{"formula": "Ge2Si", "sg": "C2/m", "xc": "Tersoff (force field)", "remark": "without LO-TO splitting", "top optical phonon [cm-1]": 498}
{"formula": "AlN (aluminium nitride)", "case": "uniaxial strain ∥ [0001]: +1%", "experimental value": "AlN (F-43m): highest zone-centre phonon = 646 cm⁻¹ (film, infrared spectroscopic ellipsometry)", "xc": "GGA-PBEsol", "remark": "without LO-TO splitting", "top optical phonon [cm-1]": 708}
{"formula": "rhombohedral PbSiSb₂", "sg": "R3m", "xc": "PET-OMat-S (machine-learned potential)", "remark": "without LO-TO splitting", "top optical phonon [cm-1]": 258}
{"formula": "tetragonal Co₃Au₅", "sg": "P4mm", "xc": "EAM (force field)", "remark": "without LO-TO splitting", "top optical phonon [cm-1]": 244}